First-principles data

[r2SCAN] Rb3AuSn4 (space group Pmmn), (100) surface, 7.1 Å film: E_vac − E_CBM = 1.94 eV
[PET-MAD-S 1.6 (machine-learned potential)] HfZr3Se6 (space group R3): isotropic shear modulus μ (Hill approximation) = 42.91 GPa, Young's modulus (Voigt–Reuss–Hill average) = 106.1 GPa, highest phonon frequency at q = 0 for the cell used in the calculation = 244.9 cm-1, mixing energy relative to Hf2Se3 and Zr2Se3 in the R-3 structure = -2.628 meV per atom, Poisson's ratio (Hill) = 0.237, isotropic aggregate VP = 4.385 km s⁻¹
[optB88-vdW] Ru3PtAl4 (space group R-3m), neutral Al-on-Ru antisite (14-fold site), 32-atom cell: mean density of states in a window of roughly ±0.4 eV centred on EF = 0.231 states/eV per atom
[PBEsol] tellurium (space group Pm-3m): average volume per atom = 31.1 Å3/atom; vs measured: Te (P3121): volume 33.99 Å³/atom (diffraction)
[r2SCAN] Ga4In4Mg (space group I4/mmm), (001) surface plane, film thickness 4.7 Å (remark: doubtful): mean density of states in a window of roughly ±0.2 eV centred on EF = 0.312 states/eV per atom
[MACE-MPA-0 (machine-learned potential)] Sn4PdNi2 (space group P1): polycrystalline transverse sound velocity = 2.127 km s⁻¹, Debye characteristic temperature from elastic data = 264.4 K
[r2SCAN] BaSrNi2O6 (space group P-6m2): ΔEf = -1.94 eV per atom
[HSE06] CdTl2GeS4 (space group I-42m), (001) surface plane, film thickness 6.5 Å: calculated minimum direct band gap = 0.810 eV
[PBEsol] GaInZrSc (space group P4mm), (110) surface plane, film thickness 6.5 Å: surface energy = 1.33 J m-2
[LDA] Sc4In2AlN7 (space group Imm2), neutral N vacancy (site 2 of 7), 28-atom cell (remark: doubtful): net μ_spin per cell = 0.000 μB, largest single-site spin moment (m_max) = 0.000 μB
[PBEsol] TaYN2O (space group Pmc21), (010) surface plane, film thickness 12.2 Å: E_vac − E_CBM = 3.08 eV
[HSE06] Mo13V2 (space group P-1), (100) surface plane, film thickness 10.2 Å: mean density of states in a window of roughly ±0.2 eV centred on EF = 0.494 states/eV per atom
[HISS] NiSe2 (space group I41/amd): mean density of states in a window of roughly ±0.4 eV centred on EF = 0.218 states/eV per atom
[HSE06] ordered Zr0.2Ti0.8Fe (space group P4/mmm), (110) surface plane, film thickness 8.4 Å: vacuum work function = 4.45 eV
[HSE03] InRh4Se8 (space group F-43m), iodine-for-selenium substitution (I_Se) (3-fold site), 12.5% I-doped: mean density of states in a window of roughly ±0.4 eV centred on EF = 0.070 states/eV per atom
[HSE06] Sn2CaS5 (space group P-1), (110) surface plane, film thickness 7.7 Å: calculated minimum direct band gap = 1.645 eV
[PBEsol] GaIn3Sc2N6 (space group Cm), arsenic-for-nitrogen substitution (As_N) (site 6 of 6), 1/24 substitution: ΔE_sub = 3.76 eV
[HSEsol] PtMo (space group Pmma), (110) surface plane, film thickness 4.6 Å: calculated energy band gap = 0.00 eV
[r2SCAN+rVV10] Sn2Ni3Sb (space group Cmcm): ΔEf = -0.27 eV per atom
[PBEsol] InRh4Hf3 (space group R-3m): mean density of states in a window of roughly ±0.4 eV centred on EF = 0.708 states/eV per atom
[r2SCAN] Rh2HfY2 (space group P4/mbm), neutral hafnium vacancy (V_Hf), 30-atom supercell: mean outward relaxation of the nearest neighbours around the defect = 0.214 Å, maximum change in position of a host atom = 0.214 Å
[SevenNet-0+D3(BJ) (machine-learned potential)] potassium dititanate (space group C2/m), (010) surface plane, film thickness 7.5 Å: surface energy = 0.73 J m-2
[r2SCAN] In2BP3 (space group I-4m2), Fe substituting for In, 1 in 10 (remark: doubtful): ΔE_sub = 0.32 eV
[PBEsol+DMFT] Ni3CoFe (space group R3m), (11-20) surface plane, film thickness 4.9 Å: max. long-lived d moment (PM state) = 2.727 μB, max. d-shell μ_inst = 2.883 μB
[PET-MAD-S 1.6 (machine-learned potential)] SnPb2S2Se (space group P1), chlorine-for-selenium substitution (Cl_Se) (next to 3 Pb and 3 Sn), 1/6 substitution: ΔE_sub = -0.48 eV
[r2SCAN+D3(BJ)] epsilon-indium(II) selenide, tin-for-selenium substitution (Sn_Se) (site 1 of 2), 1/16 substitution: cell parameter a = 4.045 Å, length of lattice vector c = 16.83 Å, doped-site bond distance d_avg, averaged over the 3 nearest neighbours = 2.841 Å, relative change in mean atomic volume = 0.817 %
[LDA] CuPt7 (space group Fm-3m), lead-for-copper substitution (Pb_Cu), 1/4 substitution (remark: doubtful: it includes the strain energy of another functional's geometry): ΔE_sub = 0.41 eV
[r2SCAN] CdBe2S3 (space group Cc): ΔEf = -1.03 eV per atom
[HSE06] ZnCd4SSe4 (space group R3m), (11-20) surface plane, film thickness 4.2 Å: calculated minimum direct band gap = 2.905 eV
[r2SCAN+rVV10] NiIr (space group R-3m), (10-10) surface plane, film thickness 5.3 Å: magnetic moment = 0.55 μ_B/atom
[r2SCAN] cubic titanium trialuminide, lead-for-aluminum substitution (Pb_Al), 1/24 substitution: cell parameter a = 3.987 Å, doped-site bond distance d_avg, averaged over the 12 nearest neighbours = 2.903 Å, relative change in mean atomic volume = 2.343 %
[r2SCAN] Ni2TaMg (space group P4/mmm), (110) surface plane, film thickness 8.7 Å: vacuum work function = 4.21 eV